Task: estimate the DFT-HSE06 result for Mg2Zn2SnGeO8 (C2/m).
Answer: ΔE_f -2.0 eV atom⁻¹

Task: estimate the DFT-r2SCAN result for InGa3BSb5 (R3m).
Answer: ΔE_f 0.0 eV atom⁻¹

Q: What does DFT-r2SCAN give for Mg3Mn2HgS6 (P3m1) (remark: not the ground state)?
A: The magnetic moment per atom is 0.8 μ_B/atom.

Q: What does SevenNet-l3i5+D3(BJ) (machine-learned potential) give for In2SnSi3O11 (P1, No. 1)?
A: The cell volume per atom is 14 Å3/atom.

Q: What does DFT-PBEsol give for KGaSe2 (C2/c, No. 15) ((001) plane strained biaxially by +2.4%)?
A: The lowest optical-branch frequency at the BZ center (negative for an imaginary mode) is 26.52 cm-1, the mean electronic dielectric constant ε_∞ is 4.631 and the directionally averaged long-wavelength refractive index is 2.152.

Task: estimate the DFT-HSE06 result for W2CrFe (Fm-3m, No. 225) (at the lattice parameters of Ta2CrFe).
Answer: magnetic moment per atom 0.6 μ_B/atom

In the lab, unstrained Bi2O3 (P21/c) shows a refractive index of 2.45 (at 589 nm).
Task: estimate the r²SCAN+D4 result for HP-bismuth(III) oxide (P31c, No. 159) ((0001) plane strained biaxially by +1.6%).
Answer: mean electronic dielectric constant ε_∞ 6.160, directionally averaged long-wavelength refractive index 2.482 and birefringence Δn (n_e − n_o) 0.054

Task: estimate the DFT (LDA) result for Pd7Sb (Fm-3m, No. 225).
Answer: cell volume per atom 15 Å3/atom

Task: estimate the PET-OMat-S (machine-learned potential) result for Ge3S2Se (C2/c, No. 15).
Answer: cell volume per atom 21 Å3/atom

Q: What does optB88-vdW give for Mn3Fe5 (R32, No. 155)?
A: The magnetic moment per atom is 2.4 μ_B/atom.

Experimentally, Li3Tl (Fm-3m) at ambient pressure has a = 6.671 Å (diffraction).
Q: What does DFT-r2SCAN give for Li3Tl (Fm-3m, No. 225) (at 4.5 GPa)?
A: The a is 6.346 angstrom, the density ρ is 5.853 g/cm3, the average distance from each atom to its closest neighbor is 2.748 angstrom, the shortest center-to-vertex distance in the Tl coordination polyhedron is 2.748 angstrom, the longest center-to-vertex distance in the Tl coordination polyhedron is 2.748 angstrom and the ΔV/V is -12.75 %.

Q: What does DFT-r2SCAN give for KAuSe2O8 (P-1, No. 2) (remark: without LO-TO splitting)?
A: The highest Γ-point phonon frequency is 985 cm-1.

Q: What does DFT-r2SCAN give for SiGe2S6 (Fdd2, No. 43)?
A: The lowest optical-branch frequency at the BZ center (negative for an imaginary mode) is 37.06 cm-1, the mean electronic dielectric constant ε_∞ is 4.153 and the directionally averaged long-wavelength refractive index is 2.038.

Q: What does r²SCAN+D3(BJ)+SOC give for Ru2Pt (R32, No. 155)?
A: The cell volume per atom is 14 Å3/atom.

Q: What does DD-RSH-CAM give for BeZnS2 (Pmn21, No. 31)?
A: The computed lowest direct bandgap is 4.522 eV.

Q: What does DFT-PBEsol give for ZrFe4Co (R3m)?
A: The bulk modulus B_0 is 176 GPa.